Computed values

HSE06@PBE gives AlGaIn2S6 [P-6m2, hexagonal] a theoretical band-gap energy of 1.30 eV.

PBE predicts that FS3ScSr2 [I4mm, tetragonal] (at 1.5 GPa) has an atomic volume of 24.0 Å³ per atom.

GLLB-SC gives CdN2Ti [R-3m, rhombohedral] a conduction-band effective mass of 1.21 mₑ.

PBE+D3(BJ) gives Mo3NbS8 [Imm2, orthorhombic] (+2.4% biaxial strain in the (010) plane) an atomic volume of 18.3 Å³ per atom.

PBE+D3(BJ) predicts that a two-dimensional crystal of GeSSe (-1% biaxial strain in its plane) has a ΔE vs. the undeformed cell of 2.548 meV/atom and a mean in-plane 2D stress (positive = tensile) of -0.981 N/m.

revPBE+D3(BJ) predicts that a two-dimensional crystal of BiLaOS2 (-1.6% biaxial strain in its plane) has an ionization potential of 5.06 eV.

SevenNet-l3i5+D3(BJ) (machine-learned potential) gives BaMgO6Ti2 [R3m, rhombohedral] (remark: without LO-TO splitting) an ω_max(Γ) of 815 cm-1.

Experimentally, CoLa2O6Ti (P21/c) has an ordered moment of 2.88 μB (for Co, 1.5 K, neutron powder diffraction). HSE06 gives CoLa2O6Ti [Fm-3m, cubic] a largest local magnetic moment (spin contribution) of 0.919 μB.